amorphous HfO2 on amorphous In2O3, In atom (bonded to 5 O at 2.12 to 2.27 Å; 5.0 Å into the amorphous In2O3 from the interface) in a stack by r2SCAN ΔSCF on HSE06 geometries (remark: atoms' shifts narrowly missed their lab check; one small model of the interface) -> indium 3d binding energy minus its average over the interior of the amorphous In₂O₃ layer 0.33 eV
neutral Rb atom interacting with a neutral Sb atom in vacuum, b = 0 trajectory on the lowest electronic state found, as a function of relative translational energy by scalar-relativistic LDA (remark: not checked against measurements) -> closest-approach distance at 1000 eV 0.690 Å, closest-approach distance at 3000 eV 0.4842 Å
neutral Zn atom interacting with a neutral Ru atom in vacuum, pair energy minus the sum of the isolated-atom energies, lowest state found by scalar-relativistic r2SCAN (remark: not checked against measurements) -> potential energy of interaction with the atoms 0.7 Å apart 589.7 eV, potential energy of interaction with the atoms 0.8 Å apart 346.9 eV, potential energy of interaction with the atoms 0.9 Å apart 213.3 eV, potential energy of interaction with the atoms 1 Å apart 133.7 eV, potential energy of interaction with the atoms 1.1 Å apart 84.35 eV, potential energy of interaction with the atoms 1.2 Å apart 53.50 eV
amorphous-phase InGaZnO₄, In atom (with a share of the trapped electrons; neighbours O at 2.11, 2.18, 2.18 and 2.46 Å; nearest metal In at 2.84 Å; 4.25 Å from the defect) at interstitial H (charge -1; as a hydroxyl; nearest metals Zn at 2.4 Å, Zn at 2.5 Å, In at 2.6 Å, Zn at 3.0 Å and Ga at 3.4 Å) by HSE06 on r2SCAN geometries (remark: such values missed their lab check, which had only other elements; a learned potential made the glass; metals trap two of the electrons, and in HSE06 such forms are almost never as stable as charge +1) -> ¹¹⁵In quadrupolar coupling constant C_Q -237 MHz, EFG asymmetry parameter η 0.47
gaseous FeO(OH)2⁻, sextet, anion of: dihydroxooxoiron by r2SCAN-D4//ωB97X-D3(BJ) -> quartet-state electronic energy with respect to the sextet state 0.04 eV
Si (Fd-3m), ordered alloy with Sb on 1 of 16 Si sites, neutral Si15Sb cell of symmetry F-43m, in shear on (111) along [11-2], other stresses relaxed by DFT (r2SCAN) -> true shear stress at a shear strain of 21% 6.29 GPa, true shear stress at a shear strain of 24.5% 7.14 GPa, true shear stress at a shear strain of 28% 7.63 GPa, true shear stress at a shear strain of 31.5% 7.99 GPa, true shear stress at a shear strain of 35% 8.06 GPa, true shear stress at a shear strain of 38.5% 8.09 GPa
Magnéli phase V5O9 (P-1) by rev-vdW-DF2 (remark: open d shells are described poorly without a U) -> atomic volume 10.0 Å³ per atom [measured: volume 9.99 Å³/atom (diffraction)]
a-SiO₂ (4.1 OH/nm²), reaction O-H* + HfCl4 → O-HfCl3* + HCl at a full inhibitor layer of CF3COOH (bound by CF3COOH + OH* → C2O2F3* + H2O; 3.4 per nm²), less one molecule per cell,, 1.45 nm² supercell, gas pressure 10 Pa by transition-state theory on r2SCAN+rVV10 (remark: not checked against measurements; one patch of a glass that a learned potential made; the slab has a lower form; with estimated vibrations) -> lg(r_net / s⁻¹) per site, competing pathways excluded, T = 150 °C 3.7, lg(r_net / s⁻¹) per site, competing pathways excluded, T = 250 °C 3.0, lg(r_net / s⁻¹) per site, competing pathways excluded, T = 350 °C 2.4